Calculated properties

Within phonons alone in PBEsol, with the spins held in order, at 300 K, AlB2-type manganese diboride (P6/mmm, hexagonal) is found to have a phonon-limited mean free path of electrons at 300 K of 9.4 nm and a phonon-limited resistivity at 300 K of 27.09 μΩ cm. Measurements on it find a resistivity of 71 μΩ cm (293 K).
PbPo (Fm-3m) was studied in HSE06 (remark: without spin-orbit coupling), where its calculated band gap equals 0.70 eV.
orthorhombic Y$_3$GaO$_6$ (yttrium gallium oxide) (Cmc2$_1$, orthorhombic) was studied in PBE0, where its electronic permittivity equals 3.64, its lowest optical vibration at Γ equals 94 cm⁻¹ and its highest vibration at Γ, with the longitudinal shift equals 701 cm⁻¹.
Within r2SCAN, orthorhombic LaCo$_2$AsN (Cmcm, orthorhombic) is found to have a largest atomic moment of 1.43 μB, a magnetisation of 0.00 T, a size of the spin polarisation at Fermi level of 0.00 % and a lead of parallel spins over the best other order of -20 meV per magnetic atom.
Within r2SCANh, orthorhombic Rb$_2$VO$_3$ (rubidium vanadium oxide) (Cmce, orthorhombic) is found to have a largest atomic moment of 0.66 μB, a magnetisation of 0.00 T and a lead of parallel spins over the best other order of -55 meV per magnetic atom.
Ni2V4O9 (Cc) was studied in HSE06 (remark: without LO-TO splitting), where its highest zone-center phonon equals 830 cm⁻¹.
Within HSE06, cotunnite-type calcium difluoride is found to have a calculated band gap of 9.94 eV. As measured, CaF2 (Fm-3m) has a band gap of 11.8 eV.
Within HSE06, with r2SCAN's spin-orbit correction, rhombohedral barium orthovanadate (Ba$_3$V$_2$O$_8$) (R$\bar{3}$m, rhombohedral) is found to have a calculated band gap in the photodiode of 5.37 eV.
Within Boltzmann equation in PBEsol, rhombohedral ZnInPSe (R3m, rhombohedral) (temperature: 300) is found to have a mean lattice thermal conductivity at 300 K by the Boltzmann equation in PBEsol of 14.61 W/(m K), a lattice thermal conductivity in its worst direction at 300 K by the Boltzmann equation in PBEsol of 13.45 W/(m K), a ratio of the best direction's lattice thermal conductivity to the worst's at 300 K by the Boltzmann equation in PBEsol of 1.13, a mean width of the phonons, as a share of their frequency, at 300 K by the Boltzmann equation in PBEsol of 0.82 % and a share of the lattice thermal conductivity that is tunnelling between modes at 300 K by the Boltzmann equation in PBEsol of 0.47 %.
O3-sodium ferrite (transition: Néel) was studied in HSE06 fit to orders, where its mean-field Néel temperature by the fit to orders in HSE06 equals 135 K, its Curie-Weiss temperature by the fit to orders in HSE06 equals 131 K, its magnon bandwidth by the fit to orders in HSE06 equals 22 meV and its magnon speed by the fit to orders in HSE06 equals 0.4 km/s.
CsCdP (P63/mmc) was studied in r2SCAN with the gap of HSE06, with independent particles, where its highest principal refractive index at 1550 nm equals 3.22.
Within r2SCAN, the (201) surface plane of tetragonal Sm-Pd-In compound Sm$_2$Pd$_2$In (P4/mbm, tetragonal) is found to have a surface energy of 1.06 J/m².
calcium ferrite-type CaAl2O4 (Pnma) was studied in r2SCAN, where its reflectance at 58.4 nm by TDDFT equals 19.0 %, its reflectance at 30.4 nm by TDDFT equals 2.87 %, its depth of absorption at 58.4 nm by TDDFT equals 5.9 nm and its depth of absorption at 30.4 nm by TDDFT equals 15.2 nm.
Within HSE06, triclinic Ag$_2$CdZn$_3$Ga$_2$S$_8$ (P1, triclinic) is found to have a calculated least direct gap of 2.67 eV.
rhombohedral HgGa$_4$As$_4$S (R3m, rhombohedral) was studied in r2SCAN+rVV10, where its electron mass in the lightest direction equals 0.06 mₑ, its electron mass in the heaviest direction equals 0.06 mₑ, its electrons' distance to the next band at their edge equals 0.67 eV, its electrons' least distance to the next band, among the states near their edge equals 0.57 eV, its distance from the electrons' edge to the other spin's equals 0.00 eV and its hole mass in the lightest direction equals 0.26 mₑ.
Within r2SCAN, monoclinic Ba$_3$Pd$_4$As$_4$ (barium palladium arsenide) (C2/m, monoclinic) is found to have a phonon-limited resistivity at 300 K along the best direction in r2SCAN, with any correction for spin-orbit coupling of 69.46 μΩ cm.
rhombohedral Zn$_2$ScSbO$_6$ (R3, rhombohedral) (temperature: 300, mass of: Zn, mass: 24.3) was studied in Boltzmann equation in PET-MAD, on a structure that the potential relaxed and DFT didn't, with Zn's mass set to 24.3, where its mean lattice thermal conductivity at 300 K by the Boltzmann equation in a learned potential, with one element's mass changed equals 5.77 W/(m K), its lattice thermal conductivity in its best direction at 300 K by the Boltzmann equation in a learned potential, with one element's mass changed equals 5.82 W/(m K), its lattice thermal conductivity in its worst direction at 300 K by the Boltzmann equation in a learned potential, with one element's mass changed equals 5.68 W/(m K), its ratio of the best direction's lattice thermal conductivity to the worst's at 300 K by the Boltzmann equation in a learned potential, with one element's mass changed equals 1.02, its mean lattice thermal conductivity with one isotope of each element at 300 K by the Boltzmann equation in a learned potential, with one element's mass changed equals 5.79 W/(m K) and its mean width of the phonons, as a share of their frequency, at 300 K by the Boltzmann equation in a learned potential, with one element's mass changed equals 2.34 %.
monoclinic magnesium pyrovanadate (Mg$_2$V$_2$O$_7$) (C2/c, monoclinic) was studied in HSE06 (remark: without LO-TO splitting), where its highest zone-center phonon equals 1026 cm⁻¹.
Within HSE06, orthorhombic Rb$_2$MgTe$_2$ (rubidium magnesium telluride) (Ibam, orthorhombic) is found to have a calculated band gap of 3.01 eV.
triclinic silver(II) hexafluoroantimonate (AgSb$_2$F$_{12}$) (P$\bar{1}$, triclinic) was studied in r2SCAN, where its formation energy equals -2.23 eV per atom.
Within Boltzmann equation in r2SCAN+rVV10, with Hg's mass set to 112.4, rhombohedral HgCd$_4$S$_5$ (mercury cadmium sulfide) (R3m, rhombohedral) (temperature: 300, mass of: Hg, mass: 112.4) is found to have a share of the lattice thermal conductivity that is tunnelling between modes at 300 K by the Boltzmann equation in r2SCAN, with one element's mass changed of 6.79 %, a share of the heat-carrying phonons' scattering that is by four-phonon collisions at 300 K by the Boltzmann equation in r2SCAN, with one element's mass changed of 43.3 %, a free path beyond which half of the heat is carried at 300 K by the Boltzmann equation in r2SCAN, with one element's mass changed of 14.0 nm, a lattice thermal conductivity along a at 300 K by the Boltzmann equation in r2SCAN, with one element's mass changed of 2.75 W/(m K), a lattice thermal conductivity along b at 300 K by the Boltzmann equation in r2SCAN, with one element's mass changed of 2.75 W/(m K) and a lattice thermal conductivity along c at 300 K by the Boltzmann equation in r2SCAN, with one element's mass changed of 1.79 W/(m K).
tetragonal CoSi$_4$ (cobalt silicide) (I4/mmm, tetragonal) was studied in r2SCAN, where its rise of the highest Raman-active line for 1% of linear compression equals 23.2 cm⁻¹.
tetragonal La$_5$GaTe$_4$ (lanthanum gallium telluride) (I4/m, tetragonal) was studied in r2SCAN+rVV10, where its width of the hyperbolic range of photon energy equals 0.00 eV, its chroma C* equals 12, its lightness L* equals 60, its redness a* equals 4, its yellowness b* equals 11 and its least plasma energy over polarisations equals 2.82 eV.
Within r2SCAN, Cu2ZnSiTe2S2 (P1) is found to have a magnetic moment of 0.00 μB per atom.